DFT results

## CdHgZnTe3 (010) (Imm2, No. 44), d_slab = 9.0 Å
WC results
calculated Eg^dir: 1.385 eV

## InAl2P3 (11-20) (P3m1, No. 156), d_slab = 8.0 Å
HSE06@PBE results
calculated Eg^dir: 2.345 eV

## KLiAu2S2 (Amm2)
HSE06@PBE results
remark: doubtful: the cell's symmetry or starting geometry may have kept it from a lower structure
calculated Eg^dir: 3.009 eV

## r-BN (R3m), sheet, 1 layer
LDA (VWN) results
calculated Eg^dir: 4.538 eV
experiment: BN (hexagonal (layered), P63/mmc): smallest direct gap 6.42 eV (film, 300 K, photocurrent excitation spectroscopy)

## Si2CGe (11-20) (R3m, No. 160), d_slab = 3.4 Å
PBE results
calculated Eg^dir: 0.907 eV

## wurtzite gallium(III) phosphide (10-10), d_slab = 9.9 Å
r2SCAN results
calculated Eg^dir: 1.806 eV
experiment: GaP (P63mc): band gap 2.19 eV (nanostructure, film, 10 K, photoluminescence excitation)

## SiGe (C2/m)
HSE06@PBE results
calculated Eg^dir: 1.402 eV

## Zn3GeO4 (11-20) (R3m, No. 160), d_slab = 8.5 Å
PBE results
calculated Eg^dir: 1.148 eV

## WSSe (Cm, No. 8)
optB88-vdW results
calculated Eg^dir: 1.456 eV
experiment: WSSe (alloy, P63/mmc): optical gap 1.77 eV (1 layer, micro-photoluminescence peak)

## CdHg2Te3 (010) (Imm2, No. 44), d_slab = 20.7 Å
AM05 results
calculated Eg^dir: 0.574 eV

## alpha-quartz GeO2 (P3121), (0001) surface, 9.5 Å film
HSE06@PBE results
calculated Eg^dir: 5.477 eV
experiment: bulk GeO2 (hexagonal, quartz type, P3121): band gap 6.6 eV

## rutile-type silicon dioxide (110), d_slab = 8.9 Å
HSE06@PBE results
calculated Eg^dir: 5.595 eV
experiment: bulk SiO2 (P42/mnm): optical gap 8.75 eV (single crystal, 290 K, optical absorption threshold)

## cubic indium(III) nitride
HSE06 results
calculated Eg^dir: 0.543 eV
experiment: band gap 0.61 eV (zincblende, direct)

## 2H-GaCuO2 (P63/mmc), (10-10) surface, 13.1 Å film
HSE06+D3(BJ) results
calculated Eg^dir: 2.466 eV
experiment: GaCuO2 (Pna21): optical gap 1.47 eV (at an unstated temperature, by diffuse reflectance, on a powder)

## KF, (001) film, about 14 Å thick, with Rb for the outermost K
HSE06@PBE results
calculated Eg^dir: 6.698 eV

## monoclinic sodium hydroxide (010) (P21/m, No. 11), d_slab = 8.4 Å
HSE06@PBE results
calculated Eg^dir: 4.343 eV